Task: estimate the HSE result for matlockite-type strontium fluoride iodide.
Answer: calculated band gap 5.49 eV

Q: What does HSE give for CaMgBe4As4 (P-3m1)?
A: The calculated band gap is 1.16 eV.

Task: estimate the HSE result for La2O2Se (I4/mmm).
Answer: calculated band gap 3.45 eV

Task: estimate the r2SCAN+rVV10 result for monoclinic RhSbF8 (C2/m, monoclinic).
Answer: calculated band gap 1.36 eV

Task: estimate the HSE result for monoclinic LiBiO2 (C2/c, monoclinic).
Answer: calculated band gap 3.42 eV

Task: estimate the HSE result for perovskite mercury titanate (R-3c, rhombohedral).
Answer: calculated band gap 2.82 eV

Task: estimate the HSE result for Cs3TlV2O6F2 (P21/m).
Answer: calculated band gap 4.99 eV

Q: What does GGA-PBE give for CsCl-type nickel beryllide?
A: The calculated band gap is 0.00 eV.

Task: estimate the r²SCAN result for tetragonal YCoGaGe2 (I4mm, tetragonal).
Answer: calculated band gap 0.00 eV

Q: What does DD-RSH-CAM with spin-orbit coupling give for tetragonal ZnS3 (P-421m, tetragonal)?
A: The calculated band gap is 3.71 eV.

Q: What does DD-RSH-CAM with spin-orbit coupling give for AgInS2 (Pna21)?
A: The calculated band gap is 2.10 eV.
When it is measured, the band gap is 2.01 eV (10 K, photoluminescence).

Task: estimate the HSE result for monoclinic SrSbS3 (Cc, monoclinic).
Answer: calculated band gap 2.40 eV

Q: What does HSE give for zinc-blende BeS (F-43m)?
A: The calculated band gap is 4.07 eV.
As measured, BeS (F-43m) has a band gap of 5.5 eV.

Q: What does HSE give for rhombohedral LuSc4N5 (R-3m, rhombohedral)?
A: The calculated band gap is 0.86 eV.

Q: What does r²SCAN give for Na2NiO2 (Cmc21)?
A: The calculated band gap is 1.47 eV.

Q: What does HSE give for monoclinic Sr2SiS4 (P21/m, monoclinic)?
A: The calculated band gap is 3.96 eV.
Measurements on Sr2SiS4 (P21/m) find an optical gap of 4.35 eV (roughly, the onset of absorption, at an unstated temperature, by diffuse reflectance, on a powder).